Crystal, Symmetry, Case, Functional, Remark, Result, experiment
cesium silver sulfide (CsAg3S2), C2/m, -, DD-RSH-CAM with spin-orbit coupling, -, theoretical bandgap energy 1.73 eV, -
manganese thorium oxide (Mn2ThO6), P-31m, -, "a Pourbaix diagram (r2SCAN+U, with tabulated energies of ions and oxides)", -, maximum fraction of atoms other than O and H dissolved or released as gas at pH 14 between 0.6 and 1.5 V 67 %; volume of O-bearing solid corrosion products normalised to the parent volume where the parent is least stable in the 0.6 to 1.5 V window at pH 14 0.4; highest energy above the Pourbaix hull at pH 14 for potentials from 0.6 to 1.5 V 0.11 eV per atom, -
rubidium titanium telluride (Rb4TiTe4), I-42m, -, r2SCAN+rVV10, -, net magnetization 0.00 μB/atom, -
RbCa2InBr6, Amm2, -, r2SCAN+rVV10, -, E_f -1.95 eV per atom, -
Na4LiBi, R3m, -, r2SCAN+rVV10, -, density 2.66 g/cm^3; signed distance to the hull of all other phases (positive above) 85 meV atom⁻¹; E_coh 1.73 eV per atom; electronic DOS g(E_F) 0.15 per eV per atom, -
cesium lutetium bismuth fluoride (CsLuBiF7), Cmcm, -, DFT-HSE06, -, theoretical bandgap energy 6.74 eV, -
K2CoVO4(OH), Cc, -, r2SCAN+U, -, density 2.90 g/cm^3; signed distance to the hull of all other phases (positive above) 28 meV atom⁻¹, -
scandium chromium iron silicide (ScCrFeSi2), Cmme, -, DFT-r2SCAN, -, density 4.65 g/cm^3; E_coh 4.76 eV per atom; electronic DOS g(E_F) 0.395 per eV per atom, -
lithium thallium vanadium oxide (LiTl2VO4), I-4, -, DFT-HSE06, -, theoretical bandgap energy 3.61 eV, -
potassium sodium lead selenide (KNaPb2Se3), P-1, -, r2SCAN+rVV10, -, average volume per atom 31.0 Å^3/atom, -
SrNi3O6, C2/m, -, r2SCAN+rVV10, -, density 4.96 g/cm^3; signed distance to the hull of all other phases (positive above) 18 meV atom⁻¹; E_coh 4.93 eV per atom, -
Ni-Au-Zn compound NiAu2Zn, P4/mmm, -, DFT-r2SCAN, -, net magnetization 0.00 μB/atom, -
cesium mercury iodide (CsHg2I5), R32, element: Cs, "a learned potential, harmonic, on a structure that the potential relaxed and DFT didn't", -, "wavenumber of the lowest-lying q = 0 optical phonon computed with an ML potential (negative for an unstable mode) -9 cm-1; maximum phonon frequency at Γ from a machine-learned interatomic potential (no NAC) 164 cm-1; lowest phonon frequency at cell-doubling wavevectors from a machine-learning potential (negative if imaginary) -7 cm-1; wavenumber of the largest imaginary mode from a machine-learned force field (written as negative, 0 if absent) -9 cm-1; maximum phonon frequency (machine-learning potential) 169 cm-1", -
Li3Ni4O8, C2, -, r2SCAN+U, the magnetic order is undecided, net magnetization 0.07 μB/atom, -
Cs2NaYCl6, Fm-3m, -, "an optimally tuned hybrid (PBE-based, with a spin-orbit correction)", -, min. direct gap minus E_g (optimally tuned hybrid DFT) 0.00 eV, -
zirconium niobium silicide (Zr2Nb3Si4), P21/c, -, DFT-r2SCAN, -, net magnetization 0.00 μB/atom, -
rocksalt barium monosulfide, -, -, a fit to the RPA's screening (on r2SCAN's bands), -, range-separation parameter of the model dielectric function 1.23 Å⁻¹, -
CaMgZnN2, P3m1, -, DFT-r2SCAN, -, density 4.16 g/cm^3; signed distance to the hull of all other phases (positive above) -8 meV atom⁻¹; E_coh 3.76 eV per atom, -
Sr2ThHfO6, P21/c, -, DFT-r2SCAN, -, theoretical minimum direct band gap 5.21 eV, -
Sr3Fe2O5Cl2, I4/mmm, -, r2SCAN+U, -, E_f -2.56 eV per atom, -
potassium lead iron oxide (KPb2FeO6), Pm, -, r2SCAN+U, -, average volume per atom 17.8 Å^3/atom, -
Cs2PdBi2, Cmcm, -, DFT-PBE, -, theoretical minimum direct band gap 0.73 eV, -
Cu2CdSiS4, Pmn21, -, DFT-r2SCAN, -, theoretical bandgap energy 1.43 eV, "band gap 2.45 eV (wurtz-stannite, 300 K, indirect)"
barium mercury selenide (BaHgSe2), Amm2, -, an optimally tuned hybrid (PBE-based), -, tuned percentage of short-range HF exchange 32.0 %; ⟨r²⟩ − ⟨r⟩² of the Wannier function used for tuning 2.97 Å², -
lithium iron oxide (Li3FeO4), C2/c, -, r2SCAN+U, -, density 3.58 g/cm^3; signed distance to the hull of all other phases (positive above) 7 meV atom⁻¹, -
lithium gallium silicide (Li6GaSi), Cm, -, derived from the RPA on formation and cohesion (on PBEsol's orbitals), -, RPA formation energy per Li atom -0.32 eV, -
copper iron vanadium oxide (CuFeVO5), C2/c, -, a study of an altermagnet's splitting in HSE06 (with r2SCAN+rVV10's k-mesh correction), -, mean altermagnetic spin-splitting energy calculated with the HSE06 hybrid functional 0.056 eV, -
T-YTaO4, I41/a, -, DFT-HSE06, -, net magnetization 0.00 μB/atom, -
Eu6PbSnO2, Fm-3m, -, DFT-r2SCAN, -, largest atom-resolved magnetic moment 6.69 μB; volume magnetization μ_0M 1.94 T; unsigned degree of spin polarisation at E_F 97 %; energy by which FM order is favored over the best competing order 25 meV per magnetic atom, -
NaAuS, Cmme, -, r2SCAN+rVV10, -, net magnetization 0.00 μB/atom, -
PbBr2, Pbcn, -, HSEsol, -, theoretical minimum direct band gap 3.22 eV; density 5.58 g/cm^3, "PbBr2 (Pnma): optical gap 3.93 eV (8 K, two-photon excitation spectroscopy); PbBr2 (orthorhombic, Pnma): density 6.69 g/cm³ (298 K)"
yttrium rhenium boride (YRe4B4), P42/n, -, DFT-PBE, -, E_f -0.37 eV per atom, -